Computed values

trigonal LaTiAl2O6 in P-3m1; SCAN; calculated Eg 0.00 eV
orthorhombic VWN2 in Pmm2; DFT (PBE); calculated Eg 0.00 eV
Sb2Te3 in Immm; DFT (PBEsol); calculated Eg 0.00 eV; vs measured: Sb2Te3 (R-3m): band gap 0.3 eV (300 K)
rutile titania, under uniaxial strain of -1.5% in the [001] direction; DFT (PBEsol); calculated Eg 1.90 eV; vs measured: unstrained TiO2 (rutile, P42/mnm): band gap 3.06 eV (direct)
tetragonal BaCaRuO4 in I4mm, -1% biaxial strain parallel to (001); AM05; calculated Eg 0.00 eV
orthorhombic ZrTi3O8 in Immm; PBE+U; calculated Eg 2.24 eV
GaBi in P4/nmm; rSCAN; calculated Eg 0.00 eV
trigonal CdSc4Te7 in P-3m1; PBE0; calculated Eg 1.54 eV
tetragonal Ga3SbS4 in I4/mmm, -1.5% biaxial strain parallel to (001); RPBE; calculated Eg 0.00 eV
trigonal HfSi3O8 in P3m1; revTPSS; calculated Eg 4.94 eV
tetragonal ScInN2 in P4/mmm; GW (G0W0 from PBE); calculated Eg 0.77 eV
trigonal MgCu2O3 in P3m1; DFT (PBEsol); calculated Eg 0.00 eV; vs measured: MgCu2O3 (Pmmn): band gap 1.0 eV
gallium(III) nitride (GaN), uniaxial [1-100] strain of +2.4%, laterally clamped; HSE06@PBE; calculated Eg 2.98 eV; vs measured: unstrained GaN (wurtzite, P63mc): band gap 3.45 eV (298 K)
monoclinic GeSi7 in Pm, +4.5% shear deformation between [010] and [100]; DFT (PBE); calculated Eg 0.23 eV
orthorhombic Sn2BiTaO6 in Pmm2; r2SCAN+rVV10; calculated Eg 1.87 eV
trigonal GaAl2PAs2 in P3m1; GW (G0W0 from PBE); calculated Eg 1.83 eV
monoclinic PSeS in C2/m; PBE+D3(BJ); calculated Eg 0.36 eV
orthorhombic La2TiO5; r2SCANh; calculated Eg 4.74 eV
YScGa2N4 in R-3m, on the lattice of YScIn2N4; DFT (r2SCAN); calculated Eg 1.13 eV
orthorhombic Hf2ZrTiN4 in Pmm2; DFT (PBE); calculated Eg 0.00 eV
Ca2AuAs in Fm-3m, -1.5% biaxial strain in the (110) plane; hybrid DFT (HSE06); calculated Eg 0.32 eV
hexagonal TiNbN2 in P-6m2; WC; calculated Eg 0.00 eV
Na3As in Fm-3m; GW (G0W0 from PBE); calculated Eg 0.67 eV
rhombohedral scandium aluminate (ScAlO3) in R3c; GW (G0W0 from PBE); calculated Eg 7.32 eV